Computed values

orthorhombic platinum silicide (#62), Nb at the Si position (Nb_Si), 1/16 substitution by r2SCAN -> cell parameter a 5.796 Å, unit cell dimension b 3.596 Å, lattice constant c 5.886 Å, average nearest-neighbor distance at the 8-coordinate dopant site 2.782 Å, atomic volume change ΔΩ/Ω0 1.736 %
Pt2Te3 (#166) by r2SCAN -> cell parameter a 4.024 Å, lattice constant c 53.03 Å [experimental value: a = 4.003, c = 50.89 Å (rhombohedral, hexagonal axes)]
Cu2Al (#141) by r2SCAN -> cell parameter a 3.651 Å, lattice constant c 22.27 Å, ρ_calc 6.893 g/cm³, ⟨dNN⟩ 2.556 Å, shortest interatomic distance 2.544 Å
BaI2 (P31m), Se substituting for I (4-fold site), 1 in 18 by r2SCAN -> cell parameter a 9.207 Å, lattice constant c 5.239 Å, average nearest-neighbor distance at the 4-coordinate dopant site 3.286 Å, atomic volume change ΔΩ/Ω0 -0.762 %
InGa3TeSe3 (P1), Al substituting for Ga (next to 1 Ga, 2 Se and 1 Te), 1 in 12 by r2SCAN+D3(BJ) -> cell parameter a 3.887 Å, unit cell dimension b 6.740 Å, lattice constant c 8.689 Å, average nearest-neighbor distance at the 4-coordinate dopant site 2.499 Å, atomic volume change ΔΩ/Ω0 0.041 %
Sb10Se3 (#166), S at the Se position (S_Se) (6-fold site), 1/12 substitution by r2SCAN+D3(BJ) -> cell parameter a 4.221 Å, lattice constant c 73.81 Å, average nearest-neighbor distance at the 6-coordinate dopant site 2.956 Å, atomic volume change ΔΩ/Ω0 -0.341 %
calcium metavanadate (#12) by PBEsol -> cell parameter a 10.64 Å, unit cell dimension b 3.614 Å, lattice constant c 7.162 Å [experimental value: a = 10.049, b = 3.671, c = 7.033 Å (powder XRD, on the paper's own axes)]
TaMo (#139), Nb at the Ta position (Nb_Ta) (8-fold site), 1/16 substitution by r2SCAN -> cell parameter a 4.541 Å, lattice constant c 12.95 Å, average nearest-neighbor distance at the 8-coordinate dopant site 2.814 Å, atomic volume change ΔΩ/Ω0 0.013 %
AuAl7 (Fm-3m), In substituting for Al (next to 12 Al), 1 in 56 by r2SCAN -> cell parameter a 8.006 Å, average nearest-neighbor distance at the 12-coordinate dopant site 2.896 Å, atomic volume change ΔΩ/Ω0 0.903 %
tetragonal yttrium dicarbide, Se at the C position (Se_C), 1/16 substitution by r2SCAN -> cell parameter a 3.700 Å, lattice constant c 6.346 Å, average distance from the dopant site to its nearest neighbor 1.854 Å, atomic volume change ΔΩ/Ω0 3.942 %
manganese selenate (#62) by HSE06 (remark: not the ground state) -> cell parameter a 9.266 Å, unit cell dimension b 7.074 Å, lattice constant c 5.038 Å [experimental value: a = 9.219, b = 7.027, c = 4.96 Å (diffraction, on the paper's own axes)]
Ca4BiTe2Br (#139) by HSE06 -> cell parameter a 6.344 Å, lattice constant c 12.90 Å
silicon diselenide (#14), Cl at the Se position (Cl_Se) (site 3 of 4), 1/32 substitution by r2SCAN+D3(BJ) -> cell parameter a 6.367 Å, unit cell dimension b 16.94 Å, lattice constant c 6.265 Å, average nearest-neighbor distance at the 2-coordinate dopant site 2.601 Å, atomic volume change ΔΩ/Ω0 1.494 %
Hg2Zn3Se4Te (#8) by r2SCAN -> cell parameter a 7.289 Å, unit cell dimension b 4.208 Å, lattice constant c 17.48 Å
Ba11Sr3 (#12) by r2SCAN -> cell parameter a 22.11 Å, unit cell dimension b 18.97 Å, lattice constant c 4.429 Å
Ca2RuIr3Si4 (#115), Y at the Ca position (Y_Ca), 1/8 substitution by r2SCAN -> cell parameter a 4.154 Å, lattice constant c 9.699 Å, average nearest-neighbor distance at the 18-coordinate dopant site 3.226 Å, atomic volume change ΔΩ/Ω0 -0.159 %
B2 cobalt monosilicide by PBEsol -> cell parameter a 2.760 Å
CaMg4Rh (#51) by r2SCAN -> cell parameter a 8.678 Å, unit cell dimension b 4.244 Å, lattice constant c 7.505 Å
Hf2Nb2CN3 (#123), Mo at the Hf position (Mo_Hf) (next to 6 N), 1/8 substitution by r2SCAN -> cell parameter a 4.456 Å, lattice constant c 4.530 Å, average nearest-neighbor distance at the 6-coordinate dopant site 2.254 Å, atomic volume change ΔΩ/Ω0 -0.641 %
InZnVF6 (P312) by PBEsol -> cell parameter a 5.348 Å, lattice constant c 5.793 Å, ρ_calc 3.994 g/cm³, ⟨dNN⟩ 2.040 Å, shortest interatomic distance 1.942 Å
rhombohedral BaTiO3 (R3m), Cr substituting for Ti, 1 in 9 by r2SCAN -> cell parameter a 5.666 Å, lattice constant c 6.975 Å, average nearest-neighbor distance at the 6-coordinate dopant site 1.982 Å, atomic volume change ΔΩ/Ω0 -0.730 %
TiRh4Zn2Al (#123) by r2SCAN -> cell parameter a 4.233 Å, lattice constant c 6.030 Å
K2AlF6, (10-10) film, about 10 Å thick (on the ordered crystal's own axes) by PBEsol -> cell parameter a 4.599 Å, unit cell dimension b 5.605 Å, ⟨dNN⟩ 2.009 Å, thickness between the outermost atoms 7.784 Å
Sn3GeSi6 (#8), P at the Si position (P_Si) (site 3 of 6), 1/18 substitution by r2SCAN -> cell parameter a 7.136 Å, unit cell dimension b 4.118 Å, lattice constant c 16.85 Å, average nearest-neighbor distance at the 4-coordinate dopant site 2.524 Å, atomic volume change ΔΩ/Ω0 -0.039 %
Sc2Te3 (P-1) by r2SCAN -> cell parameter a 4.144 Å, unit cell dimension b 7.263 Å, lattice constant c 10.46 Å
Sc3InO (Pm-3m) by r2SCAN -> cell parameter a 4.434 Å
In4P3Sb (#25) by r2SCAN -> cell parameter a 4.289 Å, unit cell dimension b 8.593 Å, lattice constant c 6.051 Å
Cd3ZnSSe3 (#156), Bi at the Se position (Bi_Se) (site 2 of 3), 1/12 substitution by r2SCAN -> cell parameter a 4.190 Å, lattice constant c 14.12 Å, average nearest-neighbor distance at the 4-coordinate dopant site 2.808 Å, atomic volume change ΔΩ/Ω0 1.478 %
Sr3Mg2 (#127), La at the Sr position (La_Sr) (14-fold site), 1/24 substitution by r2SCAN -> cell parameter a 9.252 Å, lattice constant c 4.948 Å, average nearest-neighbor distance at the 14-coordinate dopant site 4.115 Å, atomic volume change ΔΩ/Ω0 -0.808 %
NbCo2 (#227), Au at the Nb position (Au_Nb), 1/8 substitution by PBEsol -> cell parameter a 6.644 Å, average nearest-neighbor distance at the 16-coordinate dopant site 2.790 Å, atomic volume change ΔΩ/Ω0 -0.067 %
CaLa2O4 (#227) by r2SCAN -> cell parameter a 10.14 Å
cotunnite-type MnF2 (Pnma) by HSE06 (remark: not the ground state) -> cell parameter a 5.478 Å, unit cell dimension b 3.543 Å, lattice constant c 7.016 Å, ρ_calc 4.533 g/cm³, ⟨dNN⟩ 2.119 Å, shortest interatomic distance 2.114 Å [experimental value: MnF2 (rutile, P42/mnm): density = 3.925 g/cm³ (X-ray lattice constants)]